1. Na3UF8 (I4/mmm): r2SCAN meta-GGA shear modulus 23 GPa, modulus of elasticity in tension 60 GPa
2. AgVF$_{6}$ (R$\bar{3}$): r²SCAN+U total magnetic moment per atom 0.00 Bohr magnetons per atom
3. Tl$_{4}$Pb$_{3}$Se$_{3}$S$_{2}$ (R$\bar{3}$m): r²SCAN+rVV10 cell volume per atom 29.7 Å³/atom
4. CaIn2P2 (P63/mmc): HSEsol cell volume per atom 24.1 Å³/atom; vs expt.: volume 24.39 Å³/atom (90 K, diffraction)
5. MnBr2 (P-3m1), double counting: following, kelvin: 600: PBEsol+DMFT at 600 K relative spectral weight of the magnetic ions at the poorer edge of that gap 0.0 %
6. Ta$_{2}$Be$_{3}$C$_{4}$ (P6$_{3}$/mmc): r2SCAN meta-GGA ΔE$_{f}$ -0.17 eV atom⁻¹
7. Sr$_{3}$AsTe$_{2}$ (P6$_{3}$/mcm): DFT (PBE) mass density 4.54 g/cm³, energy relative to competing phases 164 meV/atom, E$_{coh}$ 3.47 eV atom⁻¹, density of states at the Fermi energy 0.26 per eV per atom
8. Cd$_{4}$Ga$_{3}$Al$_{5}$S$_{16}$ (I$\bar{4}$): r²SCANh cell volume per atom 22.7 Å³/atom
9. Al$_{3}$RhO$_{6}$ (R3): r2SCAN meta-GGA clamped-ion permittivity ε$_{∞}$ computed with the r2SCAN functional 4.17
10. NaSbO$_{2}$ (sodium antimonite) (I$\bar{4}$): DFT (PBE) cell volume per atom 23.0 Å³/atom
11. CsCaBr2Cl (I4/mmm): HSE06 hybrid DFT computed band gap E$_{g}$ 5.98 eV
12. Cs2AgMnF6 (I4/mmm, No. 139): r2SCAN meta-GGA ΔE$_{f}$ -2.67 eV atom⁻¹